{"compound": "ZnHg2SeTe2", "space_group": "Imm2, orthorhombic", "system": "uniaxially strained by -3.6% along [100], zero transverse strain", "method": "PET-OMAD-S (machine-learned potential)", "remark": "without LO-TO splitting", "highest zone-center phonon frequency [cm⁻¹]": 198}
{"compound": "CuNi2Zr", "space_group": "I4/mmm, tetragonal", "method": "DFT (PBEsol)", "volume [Å³ per atom]": 13.1}
{"compound": "PdS2Cl6", "space_group": "P-1, triclinic", "system": "under 4 GPa", "method": "HSE06+D3", "theoretical band gap [eV]": 2.62}
{"compound": "Al2ScN3", "space_group": "I-4m2, tetragonal", "system": "under 10 GPa", "method": "WC", "volume [Å³ per atom]": 11.2}
{"compound": "FrCs4HBr4", "space_group": "I4/m", "method": "r2SCAN meta-GGA", "highest zone-centre vibration of the computed cell [cm⁻¹]": 395.4}
{"compound": "Nb2TaSe6H3", "space_group": "Cm, monoclinic", "method": "r²SCAN+D3(BJ)+SOC", "theoretical smallest direct gap [eV]": 1.919}
{"compound": "PbI2", "space_group": "Pnma", "method": "DD-RSH-CAM", "theoretical smallest direct gap [eV]": 3.367, "measured": "PbI2 (hexagonal, P-3m1): band gap = 2.32 eV (298 K)"}
{"compound": "Al2CaC2", "space_group": "P-3m1, trigonal", "system": "under 2 GPa", "method": "rSCAN", "theoretical band gap [eV]": 1.09}
{"compound": "AgK3Br3I", "space_group": "Cm, monoclinic", "method": "PET-OMat-S (machine-learned potential)", "bulk modulus [GPa]": 12}
{"compound": "Zn2GeTe4", "space_group": "I-42m, tetragonal", "system": "uniaxially strained by +1.5% along [100], zero transverse strain", "method": "MACE-MPA-0+D3(BJ) (machine-learned potential)", "energy relative to the unstrained cell [meV/atom]": 0.847, "uniaxial stress, positive in tension [GPa]": 0.606}
{"compound": "Pd7V", "space_group": "Fm-3m, cubic", "method": "HISS", "net magnetic moment [μB per atom]": 0.17}
{"compound": "Al2C", "space_group": "P-3m1, trigonal", "method": "DFT-LDA", "formation energy [eV per atom]": 0.24}
{"compound": "HgScCsBr6", "space_group": "P312, trigonal", "system": "under 1 GPa", "method": "DFT (PBEsol)", "remark": "without LO-TO splitting", "highest zone-center phonon frequency [cm⁻¹]": 252}
{"compound": "ZnSiN2 (zinc silicon nitride)", "space_group": "R3m, rhombohedral", "method": "BLYP+D3(BJ)", "formation energy [eV per atom]": -0.77}
{"compound": "La2Co2RhNi", "space_group": "C2/m", "method": "PBEsol+DMFT", "largest lasting moment of a d shell in the paramagnet [μB]": 0.463, "largest instantaneous moment of a d shell [μB]": 1.524, "mass enhancement of the quasiparticles": 1.668}
{"compound": "InNb6Ta", "space_group": "Pm-3, cubic", "method": "DFT (PBEsol)", "Poisson's ratio (Hill average)": 0.327, "longitudinal speed of sound in a polycrystal [km/s]": 5.269, "transverse speed of sound in a polycrystal [km/s]": 2.673, "elastic Debye temperature [K]": 340.2}
{"compound": "Mn2Fr2Br5Cl", "space_group": "Amm2, orthorhombic", "method": "r2SCAN meta-GGA", "remark": "not the ground state", "theoretical band gap [eV]": 2.35}
{"compound": "NaSbTe2", "space_group": "R3m, rhombohedral", "method": "r²SCAN+D4", "theoretical smallest direct gap [eV]": 1.246, "measured": "NaSbTe2 (alloy, Fm-3m): band gap = 0.47 eV"}
{"compound": "FeB2 (iron diboride)", "space_group": "R-3m, rhombohedral", "method": "HSE12s+SOC", "theoretical band gap [eV]": 0.00}
{"compound": "Sn3HfSe8", "space_group": "P-3m1, trigonal", "method": "vdW-DF-cx", "remark": "doubtful: it includes the strain energy of another functional's geometry", "formation energy [eV per atom]": -0.60}
{"compound": "KRbIn2As2O", "space_group": "Cm", "method": "DFT (PBEsol)", "remark": "doubtful", "hole mass (harmonic mean over directions) [m_e]": 0.297}
{"compound": "AlB2-type scandium diboride", "space_group": "P6/mmm, hexagonal", "system": "(0001) in-plane biaxial strain of +1.6%", "method": "TM", "volume [Å³ per atom]": 10.2, "measured": "unstrained ScB2 (P6/mmm): volume = 10.08 Å³/atom (diffraction)"}
{"compound": "LiMg5", "space_group": "P-62m, hexagonal", "method": "DFT (PBEsol)", "volume [Å³ per atom]": 21.9}
{"compound": "Eu2FeH6", "space_group": "Fm-3m", "system": "+1% biaxial strain in the (001) plane", "method": "DFT (PBEsol)", "volume [Å³ per atom]": 10.2}
{"compound": "Y3Ru2In", "space_group": "P4/mmm", "system": "+1% biaxial strain in the (110) plane", "method": "BEEF-vdW", "density of states within about 0.2 eV of the Fermi level [states/eV per atom]": 0.559, "energy relative to the unstrained cell [meV/atom]": 1.464, "mean in-plane stress, positive in tension [GPa]": 1.128}
{"compound": "PdMg", "space_group": "R-3m", "method": "HSEsol", "theoretical band gap [eV]": 0.00}
{"compound": "ScHf2N", "space_group": "Cmmm", "system": "on the lattice of ScTi2N", "method": "r2SCAN meta-GGA", "resistivity at 300 K [μΩ cm]": 21.0}
{"compound": "LiNa2P", "space_group": "P6_3/mmc, hexagonal", "method": "DFT (PBEsol)", "mean electron effective mass [electron masses]": 0.14}
{"compound": "Ti2Ta", "space_group": "Cmmm, orthorhombic", "method": "HISS+SOC", "density of states within about 0.2 eV of the Fermi level [states/eV per atom]": 1.335}
{"compound": "Si3Ge2Sn", "space_group": "I-4m2, tetragonal", "system": "under 3 GPa", "method": "r2SCAN meta-GGA", "theoretical band gap [eV]": 0.31}
{"compound": "B3P2Sb", "space_group": "P3m1, trigonal", "system": "(0001) in-plane biaxial strain of +1.5%", "method": "WC", "theoretical band gap [eV]": 0.37}
{"compound": "AlNiRuTi", "space_group": "F-43m, cubic", "system": "same cell size and shape as TiRuRhAl", "method": "r2SCAN meta-GGA", "density of states within about 0.2 eV of the Fermi level [states/eV per atom]": 0.551, "mean Fermi velocity [10⁵ m/s]": 3.336, "spin polarisation near the Fermi level [%]": 18.19, "largest spin moment on one atom [μB]": 0.514}